{"compound": "AlO2Tl", "space_group": "Pnma, orthorhombic", "method": "DFT (r2SCAN)", "V/N [Å^3/atom]": 15, "expt.": "AlO2Tl (R-3m): volume = 14.90 Å³/atom (diffraction)"}
{"compound": "H3PdRb3", "space_group": "P4/mmm, tetragonal", "method": "DFT (r2SCAN)", "optical dielectric constant calculated with r2SCAN": 3.93}
{"compound": "Br3Cl3CuNb", "space_group": "R3, rhombohedral", "method": "the Bethe-Salpeter equation (on r2SCAN's bands)", "BSE binding energy of the lowest singlet exciton [eV]": 0.412, "splitting between the lowest singlet and the lowest bright exciton [meV]": 0.000, "first bright exciton's total oscillator strength [per nm³]": 1.03, "E(S_1) − E(T_1) [meV]": 41.7}
{"compound": "Br2GeHfZr", "space_group": "P3m1, trigonal", "method": "r2SCAN+rVV10", "ρ_calc [g/cm^3]": 6.89, "cohesive energy [eV atom⁻¹]": 5.10, "density of states at the Fermi level [per eV per atom]": 0.376}
{"compound": "As8O13", "space_group": "R3m, rhombohedral", "method": "DFT (r2SCAN)", "formation energy per atom [eV atom⁻¹]": -1.2}
{"compound": "F2OTl4", "space_group": "C2/m, monoclinic", "method": "r2SCAN+rVV10", "V/N [Å^3/atom]": 22}
{"compound": "Nb3TeCl7", "space_group": "P-3m1", "method": "r2SCAN+rVV10", "formation energy per atom [eV atom⁻¹]": -1.5}
{"compound": "HfIr2Lu", "space_group": "Fm-3m, cubic", "method": "DFT-PBEsol", "V/N [Å^3/atom]": 18}